Calculations on the InGaZnO4 (11-20) surface (R3m, rhombohedral) (5.0 Å film) with TPSS (remark: doubtful: the cells may differ in a second way, such as a distortion that only some of them made, so their differences needn't come from the stated change) yield a valence band maximum below the vacuum level of 5.8 eV.
With GGA-PBE, we obtain for the BaTaS3 (10-10) surface (P63/mmc, hexagonal) (5.9 Å film) (remark: doubtful: it includes the strain energy of another functional's geometry) a specific surface energy of 0.3 J m-2.
With PBE0, we obtain for 2H-MoS2 (under +1% of biaxial strain in the (0001) plane) a computed largest gap near E_F of 1.933 eV and a computed gap between the highest occupied and lowest unoccupied levels of 1.933 eV.
Calculations on the 211 MAX phase V2AlC (10-10) surface (7.5 Å film) with GGA-PBEsol yield a DOS within ~0.2 eV of E_F of 0.889 states/eV per atom.
Calculations on ThCoSn (P-62m) with GGA-PBEsol yield a mean atomic volume of 20 Å³ per atom.
Calculations on the ordered InSe0.5S0.5 (1 0 0) surface (Pmn21, orthorhombic) (4.1 Å film) with GGA-PBE yield a valence band maximum below the vacuum level of 5.6 eV.
With GGA-PBE, we obtain for the MgW (1 0 0) surface (Cmmm, orthorhombic) (10.1 Å film) a DOS within ~0.2 eV of E_F of 0.866 states/eV per atom.
Calculations on the LuF3 (11-20) surface (P-3m1, trigonal) (3.9 Å film) with HSE yield a computed minimum direct band gap of 9.666 eV.
Calculations on N substituting for C (N_C) (site 3 of 5) in ordered Sn0.2Si0.8C (R3m, rhombohedral) (5% N) with mBJ yield a computed largest gap near E_F of 1.525 eV and a computed gap between the highest occupied and lowest unoccupied levels of 0.000 eV.
With GGA-PBEsol, we obtain for Ta2O5 (Cmmm, orthorhombic) (remark: doubtful: it includes the strain energy of another functional's geometry) an E_f of -2.9 eV atom⁻¹. As measured, Ta2O5 (phase not stated) has a formation enthalpy of -2090 kJ/mol (298 K).
With TPSS, we obtain for rutile GeO2 a computed band gap E_g of 1.9 eV. In experiments on it, the band gap is 4.68 eV (rutile, 10 K, optical absorption).
Calculations on ordered Ga0.6Al0.4As0.2Sb0.8 (Imm2, orthorhombic) with r²SCAN yield a computed band gap E_g of 0.7 eV.
With EAM (force field), we obtain for the NiCu3 (0 1 0) surface (C2/m, monoclinic) (7.5 Å film) a specific surface energy of 2.4 J m-2.
With GGA-PBEsol, we obtain for the zincblende CdSe (1 1 0) surface (F-43m, cubic) (11.0 Å film) (remark: doubtful: it includes the strain energy of another functional's geometry) a specific surface energy of 0.3 J m-2.
With GGA-PBEsol, we obtain for MgAl2O4 (R3m) an a-axis length of 5.704 angstrom and a unit-cell parameter c of 14.09 angstrom.
With r²SCAN, we obtain for Na2Se2S (Cmc21, orthorhombic) a mixing energy relative to Na2S3 and Na2Se3 in the Cmc21 structure of 27.05 meV per atom.